{"formula": "Pb2TiCrO6", "sg": "P4/mmm", "xc": "WC", "volume per atom [Å³/atom]": 11.7}
{"formula": "V6SnSb", "sg": "Pm-3", "xc": "PET-OMat-S (machine-learned potential)", "volume per atom [Å³/atom]": 15.2}
{"formula": "BiSbSe2Te", "sg": "R3m", "xc": "LDA", "volume per atom [Å³/atom]": 28.2}
{"formula": "ZrTiS4", "sg": "P-4m2", "case": "at 16 GPa", "xc": "PET-OMat-S (machine-learned potential)", "volume per atom [Å³/atom]": 17.2}
{"formula": "Mo3Si", "sg": "Fm-3m", "observed": "Mo3Si (Pm-3n): volume 14.64 Å³/atom (diffraction)", "xc": "MS2", "volume per atom [Å³/atom]": 14.6}
{"formula": "PbReO3", "sg": "P63mc", "xc": "vdW-DF-C09", "volume per atom [Å³/atom]": 14.7}
{"formula": "In2GaTe4", "sg": "P3m1", "xc": "r2SCAN+D3(BJ)", "volume per atom [Å³/atom]": 33.6}
{"formula": "IrCoSi2", "sg": "P21", "case": "+1% uniaxial strain along [100]", "xc": "GGA-PBEsol", "volume per atom [Å³/atom]": 12.0}
{"formula": "WMoO6", "sg": "Amm2", "case": "under uniaxial strain of +3% in the [010] direction", "xc": "r²SCAN", "volume per atom [Å³/atom]": 14.3}
{"formula": "W3MoS4Te4", "sg": "P3m1", "case": "-2% biaxial strain in the (0001) plane", "xc": "rev-vdW-DF2", "volume per atom [Å³/atom]": 20.7}
{"formula": "TaNbC", "sg": "P3m1", "case": "biaxially strained by -3% in the (11-20) plane", "xc": "GGA-PBE", "volume per atom [Å³/atom]": 13.5}
{"formula": "ZrTiO4", "sg": "P21212", "case": "-1% biaxial strain in the (010) plane", "xc": "rigid-ion Morse (force field)", "volume per atom [Å³/atom]": 11.4}